First-principles data

crystal; symmetry; case; theory; remark; result; observed
Ga₂SiTe; I-42d, #122; substitutional P on the Si site, 1 of 8 replaced; r2SCAN meta-GGA; -; "lattice constant a 5.938 Å; lattice constant c 11.68 Å; mean distance from the doped site to its 4 nearest neighbours 2.393 Å; change in volume per atom -0.253 %"; -
La₄P₃F; Cmmm, #65; -; DFT (PBEsol); -; density of states within about 0.4 eV of the Fermi level 0.415 states/eV per atom; -
Ni2Si; Pmmn; neutral Si-on-Ni antisite (13-fold site), 36-atom cell, Si-rich; SOGGA11; doubtful: it includes the strain energy of another functional's geometry; formation energy 1.57 eV; -
RuAl₂; I4/mmm, #139; -; HISS; -; "computed widest gap near the Fermi level 0.752 eV; computed gap between filled and empty levels 0.752 eV"; RuAl2 (Fddd): band gap = 0.3 eV (polycrystal, 95% dense, Arrhenius fit of resistivity above 500 K)
Mg₂ZnHg₇S₆Se₄; C2, #5; -; DFT (PBEsol); -; formation energy -0.44 eV/atom; -
Sc₅Ti₃N₈; R-3m, #166; neutral N vacancy defect (next to 4 Sc and 2 Ti), 32-atom host supercell, chemical potentials taken from the elemental phases; r2SCAN meta-GGA; -; formation energy 4.18 eV; -
Rb2VF2Br4; I4/mmm; (101) surface, 11.6 Å film; HSE06 hybrid DFT; -; magnetic moment 0.11 μB/atom; -
Zr₂N₂O(100); C2/m, #12; slab thickness = 9.5 Å; DFT-LDA; -; electron affinity 3.24 eV; -